DFT results

GGA-PBEsol run on ε-triiron nitride, spins parallel finished: max. atomic spin moment m_s = 1.933 μB, average DOS within approximately ±0.4 eV of the Fermi level = 0.915 states/eV per atom, spin polarization near the Fermi level = -36.60 % [measured: Fe3N (P6322): ordered moment 2 μB (powder, for Fe, SQUID magnetometry)]
HSE run on Ag2FeCuP2O8 [P-4], +3% uniaxial strain along [001], other dimensions held (remark: doubtful: it relaxed to a cell whose proportions differ from the given one's by over 8%) finished: net spin moment = 0.36 μ_B/atom
r²SCAN run on ordered Cd0.5Hg0.5SnS2 [Fmm2], on the lattice of CdHgZn2S4 finished: average DOS within approximately ±0.2 eV of the Fermi level = 0.265 states/eV per atom
mBEEF run on krypton [Fm-3m] (remark: doubtful) finished: m_h* (harmonic average over directions) = 2.902 mₑ
LAK run on LaOs2In2B [P4/mmm] finished: average DOS within approximately ±0.2 eV of the Fermi level = 0.321 states/eV per atom
SOGGA run on MgCrFe2B4 [Pmmm] finished: computed E_g = 0.00 eV
GGA-PBEsol run on MnFeCo6 [Cmmm] (remark: doubtful) finished: K_0 = 193 GPa
rVV10 run on carbon diselenide [P42/mnm], at 1 GPa finished: volume per atom = 26.7 Å³/atom